PBE+D4 run on aluminium orthophosphate tridymite (P6_3mc), biaxially strained by -1.2% in the (0001) plane finished: calculated band gap Eg = 5.6 eV [expt.: unstrained AlPO4 (phase not stated): optical gap = 8.1 eV]
PBEsol run on Hf3 N6 Ti2 Zr1 (P-1), biaxially strained by -1.6% in the (001) plane (remark: doubtful: it relaxed to a cell whose proportions differ from the given one's by over 8%) finished: density of states within about 0.4 eV of the Fermi energy = 0.347 states/eV per atom, total energy per atom referenced to zero strain = 8.722 meV per atom, ⟨σ∥⟩ (tension positive) = -8.314 GPa
RPBE run on Al3 W2 (Fmmm) finished: density of states within about 0.2 eV of the Fermi energy = 0.478 states/eV per atom
PET-MAD-S 1.6 (machine-learned potential) run on Ge1 Mo1 Si3 Ti3 (Pm), biaxially strained by +1.5% in the (001) plane finished: total energy per atom referenced to zero strain = 5.250 meV per atom, ⟨σ∥⟩ (tension positive) = 3.770 GPa
SCAN run on NaLaPd10 (P6/mmm) finished: density of states within about 0.4 eV of the Fermi energy = 0.786 states/eV per atom
vdW-DF-cx run on Cs5Cl3Br2 (Cmmm) finished: V/N = 35 Å^3/atom
PET-OMat-S (machine-learned potential) run on cubic calcium zirconium trioxide (Pm-3m) (remark: without LO-TO splitting) finished: highest Γ-point phonon frequency = 581 cm^-1
PBE run on ordered Ga1.5Al0.5O3 (R3), biaxially strained by +1% in the (0001) plane finished: lattice parameter a = 5.051 Å, unit-cell parameter c = 13.41 Å, density = 5.584 g cm⁻³, average nearest-neighbor distance ⟨dNN⟩ = 1.938 Å, shortest Al–neighbor distance in the first coordination shell = 1.910 Å, d_max from Al to its first coordination shell = 1.996 Å
LAK run on cubic perovskite lanthanum aluminium oxide finished: calculated minimum direct band gap = 4.278 eV [expt.: LaAlO3 (R-3c): band gap = 5.6 eV (single crystal, optical measurement)]
LDA run on Co3 S1 Se1 Si2 (R3m) finished: total magnetic moment per atom = 0.0 μB per atom
PBE run on Al1 B2 N3 (R3) finished: density = 3.342 g cm⁻³, average nearest-neighbor distance ⟨dNN⟩ = 1.625 Å, lattice parameter a = 4.800 Å, unit-cell parameter c = 13.54 Å, average B-site bond length (4 nearest neighbors) = 1.639 Å
PBE run on Al1 N1 W2 (P6_3/mmc) finished: min. optical phonon freq. at Γ (imag. as negative) = 16.47 cm^-1
PBE run on niobium(IV) selenide (NbSe2), freestanding sheet, under an in-plane biaxial strain of -1.2% finished: min. optical phonon freq. at Γ (imag. as negative) = 127.1 cm^-1
HSE06 run on manganous bromide (MnBr2), freestanding sheet, lattice fixed to that of MnCl2 finished: ionization potential (IP) = 7.0 eV
PBEsol run on Cd1 Ge1 La2 O6 (P4/mmm) (remark: doubtful) finished: density of states within about 0.2 eV of the Fermi energy = 0.083 states/eV per atom
HSE06@PBE run on tin difluoride (SnF2) (Fm-3m) finished: calculated minimum direct band gap = 4.429 eV
r2SCAN run on Hf2ZrTiSi4 (Pm) finished: V/N = 17 Å^3/atom
SevenNet-l3i5 (machine-learned potential) run on Co1 Mn1 Te2 (Pmma), biaxially strained by -2% in the (001) plane finished: V/N = 17 Å^3/atom
MACE-MPA-0 (machine-learned potential) run on ordered In0.5Ga0.5AlO3 (R3) finished: V/N = 10 Å^3/atom
PBEsol run on Cd1 Pb1 Te2 (R-3m) finished: density of states within about 0.2 eV of the Fermi energy = 0.127 states/eV per atom
PBEsol run on Se7 Te2 (P1), external pressure of 0.5 GPa finished: V/N = 25 Å^3/atom
GFN1-xTB (tight binding) run on ordered Ge0.5Si2.5N4 (Pm), biaxially strained by -0.5% in the (010) plane finished: total energy per atom referenced to zero strain = 0.697 meV per atom, ⟨σ∥⟩ (tension positive) = -1.941 GPa
SevenNet-l3i5 (machine-learned potential) run on Cu4 F1 N1 (P-43m) (remark: without LO-TO splitting) finished: highest Γ-point phonon frequency = 609 cm^-1
r2SCAN run on ordered Ba0.5Sr0.5ZrO3 (P4/mmm), biaxially strained by +1% in the (001) plane finished: relative change in the (001) interplanar spacing = -0.476 %
PBE run on tin monophosphide (SnP) (P6_3/mmc), relaxed from the NiAs structure type finished: ΔHf = 0.0 eV atom⁻¹
rev-vdW-DF2 run on hexagonal tungsten monocarbide (P-6m2), strained +2.4% in shear between [1-100] and [11-20] finished: calculated band gap Eg = 0.0 eV [expt.: unstrained WC (P-6m2): band gap = 0 eV (a metal, no gap)]
CHGNet 0.3.0+D3(BJ) (machine-learned potential) run on O24 V1 Zr11 (Pmm2), biaxially strained by +3% in the (001) plane finished: V/N = 12 Å^3/atom
r2SCAN+D3(BJ) run on ordered CdIn0.5Ga1.5O4 (R-3m) (remark: doubtful) finished: mh* (harmonic average over directions) = 2.396 m₀
rSCAN run on In2 Nb1 Ni9 (P4/mmm), lattice fixed to that of NbNi9Al2 (remark: doubtful) finished: density of states within about 0.4 eV of the Fermi energy = 0.465 states/eV per atom
SevenNet-0 (machine-learned potential) run on Cu1 Mo9 Ti2 (C2/m) finished: min. optical phonon freq. at Γ (imag. as negative) = 76.33 cm^-1
AM05 run on Mg1 O6 Zn5 (P3m1) finished: calculated band gap Eg = 1.0 eV
PBE+U run on Cu4 Eu1 Ga2 (I4/mcm) finished: highest spin moment of any atom = 6.740 μB